rhombohedral Hf2LuB6 (R-3m) by PBEsol → volume 10.1 Å³/atom
CdZn3O4 (Cm) by PBEsol → volume 12.9 Å³/atom
rocksalt hafnium carbide, at 16 GPa by r²SCAN → volume 11.8 Å³/atom
RhCuAl2 (P4/mmm) by LDA → volume 12.7 Å³/atom
AlB2-type ZrB2 (P6/mmm), -1.6% biaxial strain in the (11-20) plane by PBE → volume 10.0 Å³/atom; vs experiment: unstrained ZrB2 (P6/mmm): volume = 10.18 Å³/atom (diffraction)
rhombohedral dibarium nitride (Ba2N) (R-3m) by PBE → volume 33.8 Å³/atom; vs experiment: volume = 35.03 Å³/atom (293 K, diffraction)
B2 ScAl (Pm-3m) by PBEsol → volume 18.7 Å³/atom
bromargyrite (silver bromide) by PBEsol → volume 22.8 Å³/atom; vs experiment: volume = 24.04 Å³/atom (diffraction)
trigonal SnGaSrH (P3m1) by PBEsol → volume 21.3 Å³/atom; vs experiment: volume = 22.59 Å³/atom (diffraction)
B1 titanium carbide, -1.2% biaxial strain in the (001) plane by PBEsol → volume 9.7 Å³/atom; vs experiment: unstrained TiC (Fm-3m): volume = 10.13 Å³/atom (diffraction)
cubic strontium chloride, at 1.5 GPa by LDA → volume 25.4 Å³/atom; vs experiment: SrCl2 (Fm-3m) at ambient pressure: volume = 28.23 Å³/atom (diffraction)
tetragonal TaRu2Ti (P4/mmm) by r²SCAN → volume 15.1 Å³/atom
TaWN (P3m1) by r²SCAN → volume 12.8 Å³/atom
tetragonal Mo2Ta (I4/mmm) by PBEsol → volume 16.0 Å³/atom
C15 Laves phase Pd2Ba by rev-vdW-DF2 → volume 22.0 Å³/atom
2H-aluminum nitride, +4.5% biaxial strain in the (0001) plane by r²SCAN → volume 11.0 Å³/atom; vs experiment: unstrained AlN (P63mc): volume = 10.43 Å³/atom (diffraction)
tetragonal NbAlHf2N4 (I-4m2) by SevenNet-l3i5 (machine-learned potential) → volume 11.0 Å³/atom
cubic ordered AlSb0.75P0.25 (P-43m) by PBEsol → volume 26.8 Å³/atom
tetragonal platinum(II) sulfide, at 2.5 GPa by PET-OMAD-S (machine-learned potential) → volume 17.9 Å³/atom; vs experiment: PtS (P42/mmc) at ambient pressure: volume = 18.36 Å³/atom (diffraction)
zinc-blende BeSe (F-43m), -0.75% biaxial strain in the (001) plane by PET-MAD-S 1.6 (machine-learned potential) → volume 17.1 Å³/atom
zincblende cadmium selenide (F-43m), +1.6% biaxial strain in the (111) plane by LDA → volume 28.2 Å³/atom; vs experiment: unstrained CdSe (P63mc): volume = 28.05 Å³/atom (diffraction)
hexagonal ZrBeSi (P6_3/mmc) by PET-OMAD-S (machine-learned potential) → volume 14.2 Å³/atom
fcc iridium (Fm-3m), -3% biaxial strain in the (001) plane by PET-OMat-S (machine-learned potential) → volume 14.0 Å³/atom; vs experiment: unstrained Ir (Fm-3m): volume = 14.15 Å³/atom (diffraction)
bcc niobium, +0.75% biaxial strain in the (001) plane by EAM (force field) → volume 18.2 Å³/atom; vs experiment: unstrained Nb (Im-3m): volume = 18.56 Å³/atom (diffraction)